Computed values

Crystal; Symmetry; Case; Theory; Remark; Result; observed
LaSc2Ga3; P4/mmm; (001) in-plane biaxial strain of -0.8%; HISS; -; theoretical bandgap 0.00 eV; -
Ti4InSnC2; P-6m2; in the Ti4InAlC2 lattice; DFT (LDA); -; density of states within about 0.2 eV of the Fermi energy 0.383 states/eV per atom; -
K2MgZrS4; P2/m; -; vdW-DF3-opt1; -; orientationally averaged effective hole mass (harmonic average) 0.630 mₑ; -
Mg2Zn3S5; Imm2; -; DFT-PBEsol; -; "lowest q = 0 optical phonon frequency ν_opt (minus sign if imaginary) 64.77 cm-1; lattice thermal conductivity at 300 K, averaged over x, y and z 13.29 W/(m·K); average lattice thermal conductivity of the isotopically pure crystal at 300 K 13.78 W/(m·K)"; -
TiHf2NbC4; Pmm2; in the TiTa2NbC4 lattice; DFT (LDA); -; theoretical bandgap 0.00 eV; -
CaS3; Aea2; -; DFT-PBEsol; -; average volume per atom 21.3 Å³ per atom; -
Mg2PbSe4; I-42m; -; DFT-PBEsol; doubtful; effective mass of electrons 0.13 mₑ; -
MoVC; P21/m; -; PET-OMat-S (machine-learned potential); -; lowest q = 0 optical phonon frequency ν_opt (minus sign if imaginary) 178.2 cm-1; -
alpha-BaHfP2O8; -; +0.75% uniaxial deformation along [001]; hybrid DFT (HSE06); -; theoretical bandgap 6.81 eV; -
ZrS3; P21/m; -; DFT (LDA); -; average volume per atom 19.5 Å³ per atom; -
Pb2Zn3S3Te2; R3m; -; DFT (LDA); doubtful: it includes the strain energy of another functional's geometry; E_f -0.40 eV atom⁻¹; -
HfTi2SiO8; Cmm2; -; MACE-MPA-0 (machine-learned potential); -; average volume per atom 10.4 Å³ per atom; -
Ta2ZrN3; P-62c; -; PET-OMat-S (machine-learned potential); -; "elastic stiffness constant C44 163.6 GPa; Poisson's ratio (Hill) 0.253; v_L (polycrystal) 6.480 km/s; isotropic aggregate V_S 3.728 km/s; θ_D from the mean sound velocity 537.3 K"; -
MgZn2As2; P-3m1; -; r2SCAN50; -; theoretical bandgap 2.85 eV; -
CaIrO3-type MgGeO3; -; -; DD-RSH-CAM; -; theoretical minimum vertical band gap 6.504 eV; MgGeO3 (Pbca): optical gap 5.68 eV (polycrystal, 295 K, diffuse reflectance)
Sr3InO; Pm-3m; -; DFT (r2SCAN); -; average volume per atom 28.1 Å³ per atom; -
LiBSe2; I-42d; -; DFT-PBEsol; -; "elastic stiffness constant C13 48.18 GPa; elastic stiffness constant C33 65.75 GPa; elastic stiffness constant C44 44.40 GPa; Poisson's ratio (Hill) 0.291; v_L (polycrystal) 4.765 km/s; isotropic aggregate V_S 2.588 km/s"; -
InScO3; R32; -; DFT (LDA); doubtful: it includes the strain energy of another functional's geometry; E_f -2.90 eV atom⁻¹; -
CuAuZnPbSe4; I-4; in the CuAuZnGeSe4 lattice; DFT (r2SCAN); -; density of states within about 0.2 eV of the Fermi energy 0.242 states/eV per atom; -
Cs2HfSe3; Cmcm; -; TASK; doubtful; effective mass of electrons 0.68 mₑ; -
Mg2ZnO3; P21/m; -; DFT-PBEsol; -; E_f -2.30 eV atom⁻¹; -
ScRhPdCd; F-43m; -; hybrid DFT (HSE06); -; theoretical bandgap 0.00 eV; -
PbO; P63/mmc; -; DFT (r2SCAN); without LO-TO splitting; top zone-centre optical mode 385 cm-1; -
Ga5AlP6; P3m1; -; DD-RSH-CAM; -; theoretical bandgap 2.33 eV; -
VIr3; P63/mmc; -; r2SCAN+SOC; -; E_f -0.55 eV atom⁻¹; -
Au3NbS3Te; R3m; -; HISS; -; incompressibility 34 GPa; -
Si7C; Amm2; -3% biaxial strain in the (010) plane; DFT-PBEsol; -; average volume per atom 16.6 Å³ per atom; -
WSSe; R3m; (0001) biaxial strain, ε_∥ = +1.5%, ε_⊥ = 0; BEEF-vdW; without LO-TO splitting; top zone-centre optical mode 397 cm-1; WSSe (Janus 2H-type monolayer, P3m1): highest zone-centre phonon 420 cm⁻¹ (monolayer, 298 K, Raman)
V6AlGe; Pm-3; -; DFT (r2SCAN); -; average volume per atom 13.5 Å³ per atom; -
V4MoAl; P4/mmm; at 6 GPa; DFT-PBEsol; -; density of states within about 0.2 eV of the Fermi energy 0.774 states/eV per atom; -
Ca2PdZn2; Immm; -; hybrid DFT (HSE06); -; density of states within about 0.2 eV of the Fermi energy 0.476 states/eV per atom; -
InGaSe3; Cmc21; -; rVV10; -; incompressibility 35 GPa; -